When Ca2SrUO6 [R-3] is calculated with DFT (PBEsol), the formation energy is -3.14 eV/atom.
We ran DFT (PBEsol) on CrRuIrGa [R3m] (uniaxial strain ∥ [1-100]: +1%) and found that its E(ε) − E(0) is 1.431 meV per atom and its axial stress under uniaxial loading (tensile positive) is 3.417 GPa.
When Ti2W7 [P-3m1] (uniaxial strain ∥ [1-100]: +3.6%) is calculated with MACE-MPA-0 (machine-learned potential), the E(ε) − E(0) is 17.82 meV per atom and the axial stress under uniaxial loading (tensile positive) is 9.585 GPa.
When WPt2S4Te2 [C2/m] is calculated with hybrid DFT (HSE06) (remark: doubtful: a missing or small moment may come from starting with too little spin, or none), the calculated VBM–CBM gap is 0.00 eV.
We ran LDA (VWN) on CrSeS [P3m1] (keeping the VSeS lattice) and found that its magnetic moment per atom is 0.68 μB per atom.
We ran hybrid DFT (HSE06) on A15 V3Sn and found that its DOS near EF (about ±0.2 eV) is 0.786 states/eV per atom.
When La2PdPtGa4Al8 [I4/mmm] is calculated with vdW-DF3-opt1, the volume per atom is 18.8 Å^3/atom.
We ran DFT (PBEsol) on Zr5NbC5 [C2/m] and found that its Debye temperature ΘD from the average sound velocity is 644.9 K.
We ran rVV10 on C5H10N10O2 [P-1] (remark: without LO-TO splitting) and found that its highest phonon wavenumber at q = 0 (without LO–TO splitting) is 3133 1/cm.
We ran r2SCAN+rVV10 on Cu2Ag6In [Immm] and found that its DOS near EF (about ±0.2 eV) is 0.292 states/eV per atom.
When TiIrCoAl [F-43m] is calculated with WC, the DOS near EF (about ±0.2 eV) is 0.361 states/eV per atom, the mean Fermi velocity ⟨vF⟩ is 3.490 10⁵ m/s, the electron spin polarization in an energy window around EF is 84.26 % and the highest spin magnetic moment among all atomic sites is 0.958 μ_B.
We ran rVV10 on urea phase IV (CH4N2O) and found that its calculated VBM–CBM gap is 5.08 eV.
When ordered Ta0.5Nb0.5Au4Ag [P4/mmm] is calculated with DFT (PBEsol), the volume per atom is 16.9 Å^3/atom.
When AlGaSnBi2 [P42/mmc] is calculated with PBEsol+D3(BJ) (remark: doubtful: it includes the strain energy of another functional's geometry), the formation energy is 0.10 eV/atom.
We ran DFT (r2SCAN) on U2NiZnSn2 [P-6m2] (+2% equibiaxial strain in (0001)) and found that its volume per atom is 20.6 Å^3/atom.
When Tl2Al2Se3Te [Pm] is calculated with SevenNet-l3i5+D3(BJ) (machine-learned potential), the formation energy is -0.42 eV/atom.
We ran optPBE-vdW on Ga2AsBi [I-42d] (at 1.5 GPa) and found that its volume per atom is 27.7 Å^3/atom.
We ran PET-OMat-S (machine-learned potential) on Hf5Al2N3 [R-3m] and found that its volume per atom is 15.0 Å^3/atom.
When NpSe [Fm-3m] is calculated with OFR2, the DOS near EF (about ±0.2 eV) is 2.108 states/eV per atom, the mean Fermi velocity ⟨vF⟩ is 1.476 10⁵ m/s, the electron spin polarization in an energy window around EF is 70.07 % and the highest spin magnetic moment among all atomic sites is 3.903 μ_B. As measured, it has an ordered moment of 1.3 μB (for Np).
We ran hybrid DFT (HSE06) on Zr3Pd4In2 [P-3m1] (at a pressure of 3 GPa) and found that its volume per atom is 17.9 Å^3/atom.
When ordered Sn0.6Si0.4 [R3m] (uniaxial strain ∥ [11-20]: +0.8%) is calculated with PET-OMAD-S (machine-learned potential), the E(ε) − E(0) is 0.330 meV per atom and the axial stress under uniaxial loading (tensile positive) is 0.490 GPa.
When PtAu2AgIn2 [R3m] is calculated with DFT (PBEsol), the formation energy is -0.06 eV/atom.
We ran hybrid DFT (HSE06) on Y2CoWO6 [R-3] (on the lattice of Y2CoCrO6) and found that its highest spin magnetic moment among all atomic sites is 1.948 μ_B.
When Ga2InNAs2 [P3m1] is calculated with PET-OMat-S (machine-learned potential), the K0 is 62 GPa.